Computed values

## AgCrSeTe in R3m
PBEsol results
volume: 26.2 Å³/atom

## Pt₅RuGe₂Si in Pm, under biaxial strain of +1% in the (100) plane
PET-OMat-S (machine-learned potential) results
volume: 15.6 Å³/atom

## cubic potassium hexabromoselenate
PET-MAD-S 1.6 (machine-learned potential) results
volume: 32.1 Å³/atom
lab value: volume 30.91 Å³/atom (diffraction)

## gupeiite (triiron silicide)
PET-OMat-S (machine-learned potential) results
volume: 10.9 Å³/atom
lab value: volume 11.34 Å³/atom (diffraction)

## cuprite-type silver oxide in Pn-3m
PBE results
volume: 18.8 Å³/atom
lab value: volume 17.50 Å³/atom (diffraction)

## CaNi₆As₄ (calcium nickel arsenide) in P-6m2
PBE results
volume: 14.0 Å³/atom

## hcp magnesium in P6₃/mmc, under biaxial strain of -1.6% in the (11-20) plane
vdW-DF-cx results
volume: 22.4 Å³/atom
lab value: unstrained Mg (P63/mmc): volume 23.79 Å³/atom (diffraction)

## hafnium disilicide (HfSi₂) in Immm
PBE results
volume: 16.1 Å³/atom
lab value: HfSi2 (Cmcm): volume 16.23 Å³/atom (diffraction)

## tantalum pentoxide (Ta₂O₅) in Pmmn
optB88-vdW results
volume: 14.1 Å³/atom
lab value: Ta2O5 (Pmmm): volume 12.73 Å³/atom (diffraction)

## MnCoTe (manganese cobalt telluride) in F-43m
revTPSS results
volume: 16.0 Å³/atom

## MgZn₃O₄ (magnesium zinc oxide) in Cm
BLYP results
volume: 12.7 Å³/atom

## Ge₂SSe in Pmn2₁, under biaxial strain of +2.4% in the (010) plane
LDA results
volume: 20.9 Å³/atom

## Pb₂SeTe in Cm
PET-OMat-S (machine-learned potential) results
volume: 32.9 Å³/atom

## Pb₆Sn₂Se₃Te₅ in Amm2, under biaxial strain of -1% in the (001) plane
GFN1-xTB (tight binding) results
volume: 26.8 Å³/atom

## niobium (Nb)
PBE results
volume: 18.1 Å³/atom
lab value: volume 18.56 Å³/atom (diffraction)

## rock-salt SnTe in Fm-3m, +1.5% biaxial strain in the (0001) plane
PET-OMat-S (machine-learned potential) results
volume: 33.4 Å³/atom
lab value: unstrained SnTe (Fm-3m): volume 31.45 Å³/atom (diffraction)

## intermetallic MgAg₂ in Immm, uniaxial strain ∥ [001]: -0.75%
EAM (force field) results
remark: doubtful: it relaxed to a cell whose proportions differ from the given one's by over 8%
volume: 18.6 Å³/atom

## MnSnTe₃ (manganese tin telluride) in R3
PBE results
volume: 29.0 Å³/atom

## iridium (Ir) in P6₃/mmc
r2SCAN results
volume: 14.2 Å³/atom
lab value: Ir (Fm-3m): volume 14.15 Å³/atom (diffraction)

## TiSn2S4Se2 in P-3m1, +1.6% biaxial strain in the (0001) plane
PBE+D3(BJ) results
volume: 22.6 Å³/atom

## Cu₂NF in P-4m2
r2SCAN results
volume: 11.6 Å³/atom

## VW3Ge2Si6 in Cm, +2% biaxial strain in the (100) plane
PBEsol results
volume: 14.0 Å³/atom

## tetrairon nitride (Fe₄N) in P-43m
PBEsol results
volume: 10.5 Å³/atom
lab value: volume 10.89 Å³/atom (diffraction)

## ZnCd₂F₂Br₄ in Pmmm
LDA results
volume: 27.4 Å³/atom

## beta′-ZnAg in Pm-3m
PBE results
volume: 16.1 Å³/atom
lab value: volume 15.72 Å³/atom (diffraction)

## SrHfBi₂Sb₄ (strontium hafnium bismuth antimonide) in P4/mmm
PBEsol results
volume: 27.2 Å³/atom

## LaSnAlTiO₆ in F-43m
MACE-MPA-0 (machine-learned potential) results
volume: 11.7 Å³/atom

## zirconium silicate (ZrSiO₄) in F-43m
r²SCAN+D3(BJ)-ATM results
volume: 23.3 Å³/atom
lab value: ZrSiO4 (I41/amd): volume 10.93 Å³/atom (diffraction)

## hexagonal diamond Si in P63/mmc, +3.6% biaxial strain in the (0001) plane
PBEsol results
volume: 21.3 Å³/atom
lab value: unstrained Si (Fd-3m): volume 20.02 Å³/atom (diffraction)

## rock-salt PbTe in Fm-3m
r2SCAN results
volume: 34.7 Å³/atom
lab value: volume 33.90 Å³/atom (diffraction)

## TaNbW₂S₈ (tantalum niobium tungsten sulfide) in Pm
r2SCAN results
volume: 18.6 Å³/atom

## KLiNb₂O₆ (potassium lithium niobium oxide) in R3, under biaxial strain of -3% in the (0001) plane
PBE results
volume: 15.0 Å³/atom